Crystal & Space group & Case & observed & Method & Remark & Highest zone-center phonon [cm-1] \\
\hline
CdGeAsSb & Cc & on the lattice of CdSnAsSb & - & r2SCAN & without LO-TO splitting & 210 \\
AlO$_{3}$Sc & #11 & (100) biaxial strain, ε = -3% & - & r2SCAN & without LO-TO splitting & 834 \\
ordered TaTiGe$_{0.5}$Si$_{0.5}$ & #99 & - & - & r2SCAN & without LO-TO splitting & 418 \\
IrNiSrZn & #160 & - & - & MACE-MPA-0 (machine-learned potential) & without LO-TO splitting & 209 \\
RbSrAs & P4/nmm & - & - & WC & without LO-TO splitting & 156 \\
Pd2AgZn & Fm-3m & at 4 GPa & - & r2SCAN & without LO-TO splitting & 207 \\
AuNi$_{5}$ & #123 & - & - & r2SCAN & without LO-TO splitting & 278 \\
AgPt & #166 & in the unit cell of PtPd & - & r2SCAN & without LO-TO splitting & 227 \\
InIrS & #31 & - & - & PET-OMat-S (machine-learned potential) & without LO-TO splitting & 367 \\
I$_{6}$In$_{2}$LuRb & #146 & - & - & r2SCAN & without LO-TO splitting & 122 \\
OsP$_{4}$ & #20 & - & - & LDA+U & without LO-TO splitting & 539 \\
cubic Cs2NaAlCl6 & Fm-3m & - & - & PBEsol & without LO-TO splitting & 337 \\
ZnSiO3 & R3c & - & - & HSE06 & without LO-TO splitting & 852 \\
Ba2SrIn2O6 & C2/m & - & - & r2SCAN & without LO-TO splitting & 668 \\
L12 AgPt$_{3}$ & - & (001) biaxial strain, ε = +1.6% & - & EAM (force field) & without LO-TO splitting & 185 \\
ordered Sn$_{0.75}$Ge$_{0.25}$Se & #6 & [010] axis strained uniaxially by -2.25% & - & LDA & without LO-TO splitting & 204 \\
PtSe$_{4}$Sn & #74 & - & - & PET-OMAD-S (machine-learned potential) & without LO-TO splitting & 225 \\
cubic S$_{2}$Ti & - & (110) biaxial strain, ε = -2.25% & - & PET-MAD-S 1.6+D3(BJ) (machine-learned potential) & without LO-TO splitting & 416 \\
Be$_{3}$S$_{3}$SeZn & #156 & - & - & PBEsol & without LO-TO splitting & 628 \\
zinc-blende BeSe & F-43m & +2.4% biaxial strain in the (111) plane & BeSe (F-43m): highest zone-centre phonon = 501 cm⁻¹ (film, Raman scattering) & CAM-B3LYP & without LO-TO splitting & 503 \\
CdRh$_{2}$Sn & #225 & - & - & PET-OMAD-S (machine-learned potential) & without LO-TO splitting & 185 \\
CaN$_{2}$Si & #122 & - & - & PBEsol & without LO-TO splitting & 899 \\
Ba3B2Ti3O12 & P-62m & - & - & PBEsol & without LO-TO splitting & 1320 \\
BiHfNi & #216 & (110) biaxial strain, ε = +3% & - & SevenNet-0 (machine-learned potential) & without LO-TO splitting & 171 \\